{"formula": "tungsten diboride (WB2)", "sg": "No. 166", "xc": "DFT-PBEsol", "volume [Å³ per atom]": 9.1, "lab value": "WB2 (P6/mmm): volume 8.03 Å³/atom (diffraction)"}
{"formula": "MgO2Zn", "sg": "No. 123", "case": "+3% strain applied along the [110] axis", "xc": "DFT (LDA)", "volume [Å³ per atom]": 9.3}
{"formula": "VW3", "sg": "No. 225", "xc": "DFT-HSE06", "volume [Å³ per atom]": 15.1}
{"formula": "GeW2", "sg": "No. 164", "xc": "BEEF-vdW", "volume [Å³ per atom]": 16.3}